DFT results

hexagonal WP in #187, +1% [11-20] uniaxial strain by PBE => volume per atom 14.7 A^3/atom; vs observed: unstrained WP (Pnma): volume 14.39 Å³/atom (diffraction)
trigonal HfSSe in #164, P-3m1 chemical order, 38% hetero-pairs by MACE-MPA-0+D3(BJ) (machine-learned potential) => volume per atom 22.7 A^3/atom